First-principles data

Compound	Symmetry	Case	expt.	Theory	Remark	Cell volume per atom [Å3/atom]
Ba2Mn2Bi2O	P63/mmc	-	volume = 28.68 Å³/atom (diffraction)	DFT (PBEsol)	not the ground state	28
tetragonal Cr₂Tl	I4/mmm	+3% biaxial strain in the (001) plane	-	DFT (r2SCAN)	-	15